Simulation summary

TlReCl₆ (C2/c, no. 15); r2SCAN+rVV10; volume 26.3 Å3/atom
Sc₂SeO₆ (P321, no. 150); r²SCAN; volume 11.1 Å3/atom
Nb₆CoAs₂ (P-62m, no. 189); r²SCAN; volume 16.5 Å3/atom
PdPtF6 (R-3); r²SCAN; volume 13.1 Å3/atom [experiment: volume = 13.11 Å³/atom (diffraction)]
Sr2InMoO6 (I4/mmm); r2SCAN+U; volume 13.5 Å3/atom
FeRh₅Al₆ (Immm, no. 71); r²SCAN; volume 12.9 Å3/atom
AgZn₅Ga₄ (R-3m, no. 166); r²SCAN; volume 16.0 Å3/atom
SrAgIn₂Sn (I4mm, no. 107); r²SCAN; volume 27.1 Å3/atom
La₂Pd₂Ag (P4/mbm, no. 127); r²SCAN; volume 24.2 Å3/atom
Ba₂CrAmO₆ (Fm-3m, no. 225); r2SCAN+U; volume 14.1 Å3/atom
Ta₂NbRu (Fm-3m, no. 225); r²SCAN; volume 16.6 Å3/atom
IBr₂ (P-1, no. 2); r2SCAN+rVV10; volume 36.5 Å3/atom
RbNa₆BiO₆ (R-3m, no. 166); r²SCAN; volume 14.7 Å3/atom
RhPt8 (I4/mmm); r²SCAN; volume 15.2 Å3/atom
NiRu₂Ga₃ (P4/mmm, no. 123); r²SCAN; volume 13.0 Å3/atom
MgTi₄SnC₂ (P-6m2, no. 187); r²SCAN; volume 15.2 Å3/atom
Mg₂VRh₅B₂ (P4/mbm, no. 127); r²SCAN; volume 12.7 Å3/atom
PdCu₅ (Cmmm, no. 65); r²SCAN; volume 12.1 Å3/atom
NpTa₄O₁₂ (I4/mmm, no. 139); r²SCAN; volume 13.7 Å3/atom
Nb8C3N2 (C2/m); r²SCAN; volume 13.0 Å3/atom
NbPd₄Zn₅ (P4/mmm, no. 123); r²SCAN; volume 14.3 Å3/atom
ScCoGa₄ (Cmcm, no. 63); r²SCAN; volume 15.7 Å3/atom
Ti₈C₃ON₄ (R-3m, no. 166); r²SCAN; volume 9.8 Å3/atom
SrAl2Cm2O7 (I4/mmm); r²SCAN; volume 11.6 Å3/atom
NaNb₃Cl₈ (R-3m, no. 166); r²SCAN; volume 23.6 Å3/atom
Fe₃GaN (Cmcm, no. 63); r²SCAN; volume 11.1 Å3/atom
Ni₉ZnAs₂ (I4/mmm, no. 139); r²SCAN; volume 11.2 Å3/atom
UCoGe (P6₃/mmc, no. 194); r²SCAN; volume 18.0 Å3/atom
Na2CaI2Br2 (C2/m); r2SCAN+rVV10; volume 32.8 Å3/atom
Ca2ZnBiAs (P21/m); r2SCAN+rVV10; volume 28.0 Å3/atom
CuFeRhO₄ (C222₁, no. 20); r2SCAN+U; volume 10.6 Å3/atom
Au₂SnF₈ (P-1, no. 2); r2SCAN+rVV10; volume 14.2 Å3/atom